Simulation summary

MgZnCd5Te7 (#8), at a pressure of 3 GPa
functional: PBEsol
computed bandgap energy: 1.10 eV

rhombohedral perovskite LaAlO3, strained +1.5% in shear between [1-100] and [11-20]
functional: QSGW
computed bandgap energy: 6.12 eV
measured: unstrained LaAlO3 (R-3c): band gap = 5.6 eV (single crystal, optical measurement)

Ni6Zn2N (#123)
functional: HSE06
computed bandgap energy: 0.00 eV

LaNaS2 (#160)
functional: HSE06
computed bandgap energy: 3.38 eV

ZrOHI (#166)
functional: HSE06+D3(BJ)
computed bandgap energy: 2.98 eV

ZrS2 (#166)
functional: HSEsol
computed bandgap energy: 1.49 eV
measured: ZrS2 (1T, P-3m1): band gap = 1.7 eV

Na2SnO3 (C2/c)
functional: HSE06
computed bandgap energy: 3.67 eV

MgTiCuZn (#216), +1% (110) biaxial strain
functional: HSE06
computed bandgap energy: 0.00 eV

MoMgZn2 (P4/mmm), on the lattice of MoAgZn2
functional: HSE12s
computed bandgap energy: 0.00 eV

AlB3Sb2As2 (#8)
functional: HSE06
computed bandgap energy: 0.33 eV

CuSiO3 (#51)
functional: HSE06+D3(BJ)
remark: not the ground state
computed bandgap energy: 3.83 eV
measured: CuSiO3 (dehydrated dioptase, R-3): band gap = 3.52 eV (powder, 300 K, UV-VIS reflectance)

Pb6ZnS2Se5 (#160)
functional: PBE0
computed bandgap energy: 2.00 eV

Ga2Al4N5P (#156), +2.25% (11-20) biaxial strain
functional: AM05
computed bandgap energy: 0.00 eV

CaSc2ZrO6 (R3), at 5 GPa
functional: AM05
computed bandgap energy: 4.41 eV

ScAlN2 (#166), at a pressure of 4 GPa
functional: HSE06
computed bandgap energy: 1.83 eV

Ba2Bi2O2S3 (C2/m)
functional: LDA
computed bandgap energy: 1.51 eV

ScPdAg (#107), using the ScAuAg cell parameters
functional: HISS
computed bandgap energy: 0.00 eV

Ga2B2P3Sb (#160), using the Al2B2P3Sb cell parameters
functional: HISS
computed bandgap energy: 1.53 eV

SrSnS2 (#166), using the SrPbS2 cell parameters
functional: DD-r2SCANH
computed bandgap energy: 2.18 eV

GaAl2As3 (#44), at a pressure of 2 GPa
functional: HSE06
computed bandgap energy: 2.06 eV

LaTaSi3 (P63/mmc)
functional: PBEsol
computed bandgap energy: 0.00 eV

Cs3AuI2 (I4/mmm), on the lattice of Rb3AuI2
functional: HSE06
computed bandgap energy: 3.27 eV

Zr2Sn3S7Se3 (#156)
functional: TASK
computed bandgap energy: 1.35 eV

Cs4SeTe (#123)
functional: DD-r2SCANH
computed bandgap energy: 3.46 eV